Computed values

Q: What does r2SCANh give for MgInGaO4 in P4122?
A: The static dielectric constant is 9.2.

Q: What does HSE06 give for kesterite Cu₂ZnGeS₄?
A: The static dielectric constant is 8.7.

Q: What does r2SCAN+U, with HSE06's ε∞ give for ahrensite (Fe₂SiO₄)?
A: The static dielectric constant is 10.1.
In experiments on Fe2SiO4 (Pnma), the static permittivity is 8.92 (along a, two-terminal capacitance at 1 MHz).

Q: What does r2SCAN+U, with HSE06's ε∞ give for γ-Fe₂WO₆?
A: The static dielectric constant is 23.1.

Q: What does r2SCANh give for titanite-type CaGe₂O₅ in C2/c, no. 15?
A: The static dielectric constant is 10.9.
Experiment gives CaGe2O5 (phase not stated) a static permittivity of 10.9 (ceramic, at 10 GHz).

Q: What does PBE0 give for AgF in Pm3̄m, no. 221?
A: The static dielectric constant is 19.4.
In experiments on AgF (NaCl type, Fm-3m), the static permittivity is 10.6 (infrared reflectivity oscillator fit).

Task: estimate the HSE06 result for pyrochlore La₂Sn₂O₇.
Answer: static dielectric constant 17.2

Q: What does HSEsol give for Al5As3S3 in Cm?
A: The static dielectric constant is 8.8.

Task: estimate the r2SCANh result for SrLa2Mg3Sb2O12 in P1.
Answer: static dielectric constant 20.2

Task: estimate the r²SCAN result for defect chalcopyrite HgAl₂S₄.
Answer: static dielectric constant 9.9

Q: What does r2SCANh give for Hf₃SnO₈ in P2, no. 3?
A: The static dielectric constant is 17.8.
In the lab, Hf3SnO8 (alloy, Pbcn) shows a static permittivity of 13 (dielectric measurement).

Task: estimate the r²SCAN result for ZnIn₂SnP₄ in I4̄, no. 82.
Answer: static dielectric constant 12.8

Q: What does r2SCANh give for 1:2 ordered perovskite Ba₃MgTa₂O₉?
A: The static dielectric constant is 26.9.
When it is measured, the static permittivity is 24 (ceramic, at 10 GHz).

Task: estimate the HSE06 result for marcasite-type RuAs2 in Pnnm.
Answer: static dielectric constant 27.1

Q: What does r²SCAN give for Al₅O₆(BO₃) in Cmc2₁, no. 36?
A: The static dielectric constant is 6.5.

Task: estimate the r2SCAN, with HSE06's ε∞ result for Ca₂VO₃ in P3̄m1, no. 164.
Answer: static dielectric constant 10.8

Q: What does r²SCAN give for cubic perovskite BaZrO₃?
A: The static dielectric constant is 54.3.
Measurements on it find a static permittivity of 40 (ceramic, at 7 GHz).

Q: What does r2SCAN+U, with HSE06's ε∞ give for CuNiV₄O₁₂ in C2, no. 5?
A: The static dielectric constant is 9.2.

Task: estimate the HSEsol result for Bi2MgSnO6 in R3.
Answer: static dielectric constant 30.1

Task: estimate the r2SCAN+U, with HSE06's ε∞ result for maricite-type AgMnVO₄.
Answer: static dielectric constant 15.4

Task: estimate the r2SCAN0 result for PrHfF7 in P21.
Answer: static dielectric constant 6.4

Task: estimate the r2SCAN+U, with HSE06's ε∞ result for MgFeVMo₃O₁₄ in P2₁, no. 4.
Answer: static dielectric constant 8.9

Q: What does r2SCANh give for Sr2Ti6O11N2 in C2/m?
A: The static dielectric constant is 58.2.

Task: estimate the r²SCAN result for stronalsite (Na₂SrAl₄Si₄O₁₆).
Answer: static dielectric constant 6.3

Task: estimate the r²SCAN result for orthorhombic BeSiN₂.
Answer: static dielectric constant 8.4

Q: What does r2SCAN+U, with HSE06's ε∞ give for CoCrO₄ in Cmcm, no. 63?
A: The static dielectric constant is 8.4.

Task: estimate the HSE06+D3 result for AgGaTe₂ in I4̄2d, no. 122.
Answer: static dielectric constant 10.5
In experiments on it, the static permittivity is 15 (chalcopyrite, in the basal plane).

Task: estimate the r2SCAN+U, with HSE06's ε∞ result for SrLaFeSnO₆ in P2₁, no. 4.
Answer: static dielectric constant 23.2

Task: estimate the r2SCANh result for ordered Ba₀.₅Sr₀.₅O in R3̄m, no. 166.
Answer: static dielectric constant 26.9

Task: estimate the r²SCAN result for MgZn₂N₂ in P3̄m1, no. 164.
Answer: static dielectric constant 31.6

Q: What does r2SCAN+rVV10 give for Ge2TeS2 in Cc?
A: The static dielectric constant is 9.4.

Task: estimate the HSE06 result for BaDy₂S₄ in I4₁/amd, no. 141.
Answer: static dielectric constant 16.5